Calculated properties

IrCuAl<sub>2</sub> (Fm-3m) was studied in SCAN, where its density of states within about 0.2 eV of the Fermi energy equals 0.339 states/eV per atom and its ⟨v<sub>F</sub>⟩ equals 8.617 10⁵ m/s. Within r²SCAN, La<sub>2</sub>Rh<sub>4</sub>FeNiB<sub>2</sub> (I4/mmm) is found to have a net magnetic moment μ of 0.19 Bohr magnetons per atom. Ag<sub>3</sub>As (Pm-3m) was studied in r2SCAN+SOC, where its calculated E<sub>g</sub>^dir equals 1.612 eV. Ba<sub>4</sub>CuPdO<sub>6</sub> (C2/m) was studied in r2SCAN+rVV10, where its average volume per atom equals 17.0 Å³/atom. Within HSE06, CsKAg<sub>2</sub>Te<sub>2</sub> (P-3m1) (at the lattice parameters of CsKNa<sub>2</sub>Te<sub>2</sub>) is found to have a calculated VBM–CBM gap of 1.45 eV. Within PBE0-1/3, ordered Hf<sub>0.75</sub>Zr<sub>0.25</sub>O<sub>2</sub> (P-4m2) ((100) in-plane biaxial strain of -0.75%) is found to have a calculated E<sub>g</sub>^dir of 7.578 eV. Within HSE06, HfSnO<sub>4</sub> (Cmmm) (under 7.5 GPa pressure) is found to have a calculated E<sub>g</sub>^dir of 4.432 eV. Sc<sub>2</sub>Se<sub>3</sub> (C2/c) was studied in r²SCAN, where its average volume per atom equals 24.3 Å³/atom. Within PBEsol, Cu<sub>2</sub>PtAl<sub>3</sub> (Cmmm) is found to have an average volume per atom of 13.5 Å³/atom. Within DD-PBE0, Ga3AlPAs3 (Amm2) (+1.5% biaxial strain in the (001) plane, other dimensions held) is found to have a calculated E<sub>g</sub>^dir of 1.215 eV. Within AM05, TiVSi<sub>2</sub>C<sub>4</sub> (Pm) is found to have a formation enthalpy of 0.03 eV/atom. Within SOGGA, L12 Ni<sub>3</sub>Al ((110) in-plane biaxial strain of +2.4%) is found to have a density of states within about 0.2 eV of the Fermi energy of 0.930 states/eV per atom, a ⟨v<sub>F</sub>⟩ of 2.329 10⁵ m/s, a spin polarization around the Fermi energy of -40.35 %, a largest local spin magnetic moment μ<sub>spin</sub> of 0.250 μ_B, an E(ε) − E(0) of 15.25 meV atom⁻¹ and an avg. in-plane stress (+ = tension) of 9.273 GPa. Measurements on unstrained Ni3Al (cubic Cu3Au type (L1_2), Pm-3m) find an ordered moment of 0.075 μB (for Ni, magnetisation). Co<sub>4</sub>As<sub>4</sub>SeS<sub>3</sub> (R3) was studied in PET-OMat-S (machine-learned potential), where its elastic stiffness coefficient c<sub>44</sub> equals 105.1 GPa, its maximum zone-centre vibrational frequency of the computational cell equals 364.3 cm-1, its Poisson's ratio ν<sub>H</sub> in the Hill approximation equals 0.215, its longitudinal sound speed in the polycrystalline material equals 6.191 km s⁻¹, its isotropic aggregate V<sub>S</sub> equals 3.730 km s⁻¹ and its θ<sub>D</sub> from elastic constants equals 499.4 K. Within r²SCAN, TaAl (P4/nmm) is found to have a D<sub>calc</sub> of 10.03 g/cc, a ⟨d<sub>NN</sub>⟩ of 2.781 Å, a cell length a of 3.447 Å, a c-axis lattice parameter of 5.794 Å and an average nearest-neighbor distance at the 14-coordinate Ta site of 3.012 Å. YScGe2O7 (C2) (-1.6% biaxial strain in the (001) plane) was studied in PBEsol, where its E(ε) − E(0) equals 4.002 meV atom⁻¹ and its avg. in-plane stress (+ = tension) equals -3.105 GPa. Within HSE06, InCrO<sub>2</sub> (R-3m) is found to have a shear modulus (VRH average) of 83.07 GPa, a modulus of elasticity (Hill average) of 212.3 GPa, an elastic stiffness coefficient c<sub>11</sub> of 292.2 GPa, an elastic stiffness coefficient c<sub>12</sub> of 84.17 GPa, an elastic stiffness coefficient c<sub>13</sub> of 72.71 GPa and an elastic stiffness coefficient c<sub>33</sub> of 398.4 GPa. NbWSnP (Imm2) was studied in PBEsol, where its density of states within about 0.2 eV of the Fermi energy equals 0.277 states/eV per atom, its ⟨v<sub>F</sub>⟩ equals 4.555 10⁵ m/s, its shear modulus (VRH average) equals 69.43 GPa, its modulus of elasticity (Hill average) equals 183.9 GPa, its orientationally averaged unscreened plasma frequency equals 3.023 eV and its direction-averaged ρλ equals 27.68 10⁻¹⁶ Ω m². Within PET-MAD-S 1.6 (machine-learned potential), Zr<sub>4</sub>Ti<sub>4</sub>SiGe<sub>3</sub> (I4mm) is found to have a lowest q = 0 optical phonon frequency ν<sub>opt</sub> (minus sign if imaginary) of 80.34 cm-1. Within SG4, LaPtTe (P-6m2) is found to have an average volume per atom of 24.3 Å³/atom. FeSbS (Pmn21) was studied in PBEsol, where its density of states within about 0.2 eV of the Fermi energy equals 0.653 states/eV per atom, its spin polarization around the Fermi energy equals -56.41 % and its largest local spin magnetic moment μ<sub>spin</sub> equals 0.585 μ_B. Within r2SCAN+D3(BJ), Li<sub>2</sub>CdSiSeSTe<sub>2</sub> (Cm) is found to have a maximum zone-centre vibrational frequency of the computational cell of 474.2 cm-1 and an alloy formation enthalpy from the Fmm2 parent compounds Li<sub>2</sub>CdSiSe<sub>2</sub>Te<sub>2</sub> and Li<sub>2</sub>CdSiS<sub>2</sub>Te<sub>2</sub> of -1.337 meV atom⁻¹. Within evGW0@r2SCAN, ordered In<sub>0.75</sub>Ga<sub>0.25</sub>Se (R3m) ((0001) in-plane biaxial strain of +1.5%) is found to have a calculated E<sub>g</sub>^dir of 0.969 eV. Within r2SCAN+D3(BJ), LuWO<sub>4</sub> (P2/c) ((010) in-plane biaxial strain of +0.8%) is found to have a density of states within about 0.4 eV of the Fermi energy of 0.407 states/eV per atom, an E(ε) − E(0) of 1.435 meV atom⁻¹ and an avg. in-plane stress (+ = tension) of 2.380 GPa. Within LDA, Ba<sub>2</sub>RuRhGe<sub>2</sub> (P-4m2) (uniaxial strain ε = +1% along [100]) is found to have a density of states within about 0.2 eV of the Fermi energy of 0.599 states/eV per atom, an E(ε) − E(0) of 0.754 meV atom⁻¹ and a stress along the uniaxial loading direction (positive for tension) of 1.064 GPa.